Computed values

formula  symmetry  method  remark  formation energy [eV/atom]  expt.
ordered In0.25Ga0.75P0.75As0.25  Amm2  r2SCAN+D3(BJ)-ATM  -  -0.45  -
TiTaSi4  F222  PET-MAD-S 1.6 (machine-learned potential)  -  -0.51  -
BaCaHf2O6  P4/mmm  GGA-PBEsol  -  -3.42  -
Ga2BiBr  P-6m2  rev-vdW-DF2  -  -0.21  -
K3Sb  P6_3/mmc  PW91  -  -0.52  formation enthalpy = -180 kJ/mol (298 K, thermochemical tables)
Zr2NbN3  P-3m1  optB88-vdW  doubtful: it includes the strain energy of another functional's geometry  -1.71  -
InAlNBr  R3m  rev-vdW-DF2  -  -0.18  -
Cs2GeSnBr2Cl4  I4/mmm  r2SCAN meta-GGA  -  -1.50  -
BaY2CuO5  Immm  GGA-PBEsol  -  -2.75  BaY2CuO5 (orthorhombic Pnma): formation enthalpy = -2660 kJ/mol (298 K, dissolution calorimetry)
SnSeTe  P3m1  PBE+D3(BJ)  -  -0.21  -
Pr4FeHg  F-43m  GGA-PBE  -  -0.11  -
Ti3VCN3  Amm2  MACE-MPA-0 (machine-learned potential)  -  -1.44  -
γ-Li3PO4  -  GGA-PBE  -  -2.44  Li3PO4 (phase not stated): formation enthalpy = -2095.8 kJ/mol (298.15 K)
Zn2AsBr  P2  PBE+D3(BJ)  -  -0.36  -
ordered Ba0.5Ca0.5TiO3  Imm2  r2SCAN meta-GGA  doubtful: it includes the strain energy of another functional's geometry  -3.38  -
GaAl2P3  Cm  MACE-MPA-0 (machine-learned potential)  -  -0.56  -
LaRh2InBi  I4mm  GGA-PBE  doubtful: it includes the strain energy of another functional's geometry  -0.40  -
Sr2FeI6  Fm-3m  r2SCAN meta-GGA  doubtful: it includes the strain energy of another functional's geometry  -1.19  -
SnTiO2  R-3m  DFT-LDA  -  -2.26  -
AgAuF4  I4/mcm  GGA-PBE  -  -1.11  -
8H-ZnS  P6_3mc  GGA-PBE  -  -0.80  ZnS (zincblende, F-43m): formation enthalpy = -206 kJ/mol, or -1.068 eV/atom (298.15 K)
KLaSn2O6  I-42m  MACE-MPA-0 (machine-learned potential)  -  -2.24  -
Ga3AlP3Sb  P3m1  GGA-PBEsol  -  -0.26  -
Sr2TaSnO6  P4/mmm  r2SCAN meta-GGA  doubtful: it includes the strain energy of another functional's geometry  -2.80  -